Within r²SCAN, Sc2HfCu (space group P4/mmm) (+1% uniaxial strain along [001], other dimensions held) (remark: without LO-TO splitting) is found to have a highest Γ-point phonon frequency of 183 1/cm.
When unstrained CdTe (F-43m) is measured, the highest zone-centre phonon is 141 cm⁻¹ (Raman scattering). Within r²SCAN, wurtzite CdTe (+0.5% uniaxial strain along [0001]) (remark: without LO-TO splitting) is found to have a highest Γ-point phonon frequency of 141 1/cm.
Ca4AsSbO (space group I4mm) (+1.6% biaxial strain in the (100) plane, other dimensions held) was studied in LDA (remark: without LO-TO splitting), where its highest Γ-point phonon frequency equals 394 1/cm.
Within r²SCAN, Ag3Cd2BiO6 (space group C2/m) (remark: without LO-TO splitting) is found to have a highest Γ-point phonon frequency of 579 1/cm.
Within HSE06, A15 Nb3Au (+1.5% biaxial strain in the (111) plane) (remark: without LO-TO splitting) is found to have a highest Γ-point phonon frequency of 195 1/cm.
LiHSe (space group Cc) (+1.6% uniaxial strain along [001]) was studied in PET-OMat-S (machine-learned potential) (remark: without LO-TO splitting), where its highest Γ-point phonon frequency equals 2294 1/cm.
AuCrO2 (space group R-3m) (on the lattice of AuNiO2) was studied in SevenNet-0 (machine-learned potential) (remark: without LO-TO splitting), where its highest Γ-point phonon frequency equals 663 1/cm.
Within GGA-PBEsol, ordered SrS0.25Se0.75 (space group P4/mmm) (remark: without LO-TO splitting) is found to have a highest Γ-point phonon frequency of 221 1/cm.